Computed values

AgSn2 (space group R-3m) | PBEsol | volume per atom: 24.8 Å3/atom
Fr3TeSe (space group P-6) | r2SCAN | volume per atom: 51.4 Å3/atom
In4BP4As (space group I-4m2), at 1 GPa | HISS | volume per atom: 22.3 Å3/atom
LaCu2Zn2B (space group P4/mmm) | HSE06 | volume per atom: 16.1 Å3/atom
AgAlB4 (space group P6/mmm) | MACE-MPA-0 (machine-learned potential) | volume per atom: 9.0 Å3/atom
Ca3Al2Te6 (space group R3) | r²SCAN+rVV10 | volume per atom: 37.3 Å3/atom
AgAlS2 (space group P3m1) | r2SCAN | volume per atom: 18.3 Å3/atom [experimental value: volume 18.14 Å³/atom (diffraction)]
Ba2Zn4AlGaSn2 (space group Amm2) | r²SCAN+D3(BJ) | volume per atom: 23.4 Å3/atom
Al6As5Sb (space group P-4m2), at 3 GPa | r2SCAN | volume per atom: 23.0 Å3/atom
TiRhAl5 (space group P4/mmm) | mBEEF | volume per atom: 15.8 Å3/atom
Na2AgSb (space group Cmcm) | PBEsol | volume per atom: 25.6 Å3/atom [experimental value: volume 26.50 Å³/atom (diffraction)]
rhombohedral BiFeO3, ε_biax = -1% in the (0001) plane | SCAN+rVV10 | volume per atom: 12.1 Å3/atom [experimental value: unstrained BiFeO3 (R3c): volume 12.36 Å³/atom (296 K, diffraction)]
Co2VSi3 (space group P-4m2) | r2SCAN | volume per atom: 12.9 Å3/atom
Ag2NiCu (space group P4/mmm) | LDA | volume per atom: 13.4 Å3/atom
Ir3PtGe4 (space group P4/mmm) | PET-OMAD-S (machine-learned potential) | volume per atom: 14.6 Å3/atom
Ga2Al3P4As (space group Imm2), at 4 GPa | r2SCAN | volume per atom: 20.0 Å3/atom